{"compound": "hexagonal TaAs2", "space_group": "P6222", "system": "under 10 GPa", "experiment": "TaAs2 (monoclinic, C2/m) at ambient pressure: highest zone-centre phonon = 286.3 cm⁻¹ (single crystal, 10 K, polarized Raman scattering)", "method": "DFT (PBEsol)", "remark": "without LO-TO splitting", "highest zone-center phonon [cm⁻¹]": 233}
{"compound": "trigonal SrMoF6", "space_group": "P312", "method": "AM05", "remark": "without LO-TO splitting", "highest zone-center phonon [cm⁻¹]": 611}
{"compound": "triclinic Be2Zn3CdSe4Te2", "space_group": "P1", "method": "DFT (PBEsol)", "remark": "without LO-TO splitting", "highest zone-center phonon [cm⁻¹]": 492}
{"compound": "cubic FeNi2Ge", "space_group": "Fm-3m", "method": "r2SCAN meta-GGA", "remark": "without LO-TO splitting", "highest zone-center phonon [cm⁻¹]": 233}
{"compound": "rhombohedral YNaOS", "space_group": "R-3m", "method": "DFT (PBEsol)", "remark": "without LO-TO splitting", "highest zone-center phonon [cm⁻¹]": 524}
{"compound": "orthorhombic Ti2In", "space_group": "Cmcm", "system": "-2.25% isotropic strain within the (001) plane", "method": "PET-OMat-S (machine-learned potential)", "remark": "without LO-TO splitting", "highest zone-center phonon [cm⁻¹]": 286}
{"compound": "tetragonal HfPt2Au", "space_group": "P4/mmm", "system": "same cell size and shape as HfPt2Ni", "method": "DFT (PBEsol)", "remark": "without LO-TO splitting", "highest zone-center phonon [cm⁻¹]": 203}
{"compound": "orthorhombic Zr2SSeTe2", "space_group": "Imm2", "method": "DFT (PBEsol)", "remark": "without LO-TO splitting", "highest zone-center phonon [cm⁻¹]": 270}
{"compound": "rhombohedral HgZnSSe", "space_group": "R3m", "method": "optPBE-vdW", "remark": "without LO-TO splitting", "highest zone-center phonon [cm⁻¹]": 271}
{"compound": "trigonal In2Al4N3As3", "space_group": "P3m1", "method": "r2SCAN meta-GGA", "remark": "without LO-TO splitting", "highest zone-center phonon [cm⁻¹]": 728}
{"compound": "tetragonal FePt2Ni", "space_group": "P4/mmm", "system": "uniaxially strained by -1.5% along [001]", "method": "MACE-MPA-0 (machine-learned potential)", "remark": "without LO-TO splitting", "highest zone-center phonon [cm⁻¹]": 211}
{"compound": "orthorhombic Ba2Zn4AlGaGe2", "space_group": "Amm2", "system": "same cell size and shape as Ba2Zn4AlGaSn2", "method": "r2SCAN meta-GGA", "remark": "without LO-TO splitting", "highest zone-center phonon [cm⁻¹]": 233}
{"compound": "orthorhombic CsAlS2", "space_group": "Ama2", "method": "DFT (PBEsol)", "remark": "without LO-TO splitting", "highest zone-center phonon [cm⁻¹]": 521}
{"compound": "Hf4AlSiC2", "space_group": "P-6m2", "method": "DFT (PBEsol)", "remark": "without LO-TO splitting", "highest zone-center phonon [cm⁻¹]": 603}
{"compound": "hexagonal V4In3", "space_group": "P6/mmm", "system": "same cell size and shape as Ti4In3", "method": "MACE-MPA-0 (machine-learned potential)", "remark": "without LO-TO splitting", "highest zone-center phonon [cm⁻¹]": 246}
{"compound": "rhombohedral LaBiGa2O6", "space_group": "R3", "method": "SevenNet-l3i5 (machine-learned potential)", "remark": "without LO-TO splitting", "highest zone-center phonon [cm⁻¹]": 635}